formula  space group  case  theory  volume [Å³/atom]  lab value
monoclinic ordered Si$_{0.5}$Sn$_{0.5}$  C2/c  +0.5% biaxial strain in the (001) plane  GFN1-xTB (tight binding)  26.8  -
trigonal ordered Cd$_{0.5}$Mg$_{0.5}$S$_{0.5}$Se$_{0.5}$  P3m1  +0.75% biaxial strain in the (0001) plane  DFT-PBE  26.7  -
trigonal CdAl$_{2}$HfO$_{6}$ (cadmium aluminum hafnium oxide)  P$\bar{3}$m1  +1.5% biaxial strain in the (0001) plane  DFT (LDA)  11.0  -
trigonal Mg$_{5}$ZnO$_{6}$ (magnesium zinc oxide)  P31m  at 20 GPa  rigid-ion Morse (force field)  10.0  -
HfZr3O8  Pmm2  -  PET-MAD-S 1.6 (machine-learned potential)  11.3  -
monoclinic ordered PtNiGe$_{0.5}$Si$_{1.5}$  Pm  -  DFT-PBEsol  13.7  -
InAlSb2  P-4m2  +0.5% uniaxial strain along [100]  DFT-PBEsol  31.9  -
rhombohedral SnZnTe$_{2}$ (tin zinc telluride)  R$\bar{3}$m  -  DFT-PBEsol  26.3  -
rhombohedral Cr$_{3}$Nb$_{2}$N$_{5}$ (chromium niobium nitride)  R$\bar{3}$m  at 3 GPa  DFT (LDA)  8.9  -
LaScGaN3  P3m1  -  PET-OMat-S (machine-learned potential)  13.1  -
PtIn2  Fm-3m  -  DFT-PBE  22.5  volume 21.48 Å³/atom (diffraction)
triclinic ordered Na$_{0.5}$Li$_{0.5}$CuO$_{2}$  P$\bar{1}$  +0.5% biaxial strain in the (010) plane  MACE-MPA-0 (machine-learned potential)  11.1  -